formula	symmetry	case	functional	remark	V/N [Å³ per atom]	lab value
GdH₃	P6₃/mmc	under biaxial strain of +2% in the (0001) plane	mBEEF	-	10.5	unstrained GdH3 (P-3c1): volume = 10.13 Å³/atom (diffraction)
SiH4	C2/c	at 2 GPa	MACE-MPA-0+D3(BJ) (machine-learned potential)	doubtful: it relaxed to a cell whose proportions differ from the given one's by over 8%	10.1	-
Ti3Pt2NiSi3	Imm2	-	GGA-PBEsol	-	15.8	-
Cd3HgZn4Te8	R3m	-	HSE	-	32.1	-
W₃S₅Se	P3m1	-	GFN1-xTB (tight binding)	doubtful: it relaxed to a cell whose proportions differ from the given one's by over 8%	17.2	-
CO₂	P4₂/mnm	-	SevenNet-l3i5 (machine-learned potential)	-	10.5	CO2 (Pa-3): volume = 14.82 Å³/atom (150 K, diffraction)
HgTl₄P₄Te	R3m	-	r²SCAN	-	29.1	-
Pb3CdSSe3	Imm2	+1% uniaxial strain along [100]	rVV10	-	28.3	-
NbGeO₄	Cmmm	-	BEEF-vdW	-	11.0	-
B₃N₂Sb	Fmm2	-	r2SCAN+D3(BJ)	-	13.6	-
UAs₂	Pnma	under biaxial strain of +2.4% in the (100) plane	GGA-PBEsol	-	21.0	unstrained UAs2 (P4/nmm): volume = 21.15 Å³/atom (diffraction)
Sb₃S₄	P6₃/m	-	GGA-PBEsol	-	24.0	-
TaTi	P4/nmm	under biaxial strain of +1.5% in the (100) plane	SevenNet-l3i5 (machine-learned potential)	-	17.8	-
Ti₂SiMoC₄	P3m1	-	r²SCAN	-	12.3	-
ordered Si₂.₅Sn₁.₅C	Cm	at 5 GPa	MACE-MPA-0 (machine-learned potential)	-	17.7	-
Mn₂CuPdNi₂	P4/mmm	at 4 GPa	r²SCAN	-	12.4	-
Mg₂Al₂Se₅	P3̄m1	-	rev-vdW-DF2	-	23.4	-
TeAsI	P3m1	-	HSE06+D3	-	31.4	-
C6H2Br2N2O	P212121	at 3 GPa	r2SCAN+D3(BJ)-ATM	-	12.1	C6H2Br2N2O (P212121) at ambient pressure: volume = 13.87 Å³/atom (200 K, diffraction)
ordered Sc₀.₆In₀.₂Ga₀.₂N	Imm2	under biaxial strain of -3% in the (001) plane	MACE-MPA-0 (machine-learned potential)	-	11.0	-
NbNi₅	F4̄3m	at 6 GPa	r²SCAN	-	11.3	-
ordered Nb₃Al₀.₅In₀.₅	Pm3̄	-	mBEEF	-	17.6	-
Au2CdGeTe4	Amm2	-	r²SCAN	-	31.8	-
Ga7N2As3Sb2	R3m	at 1 GPa	r²SCAN	-	20.7	-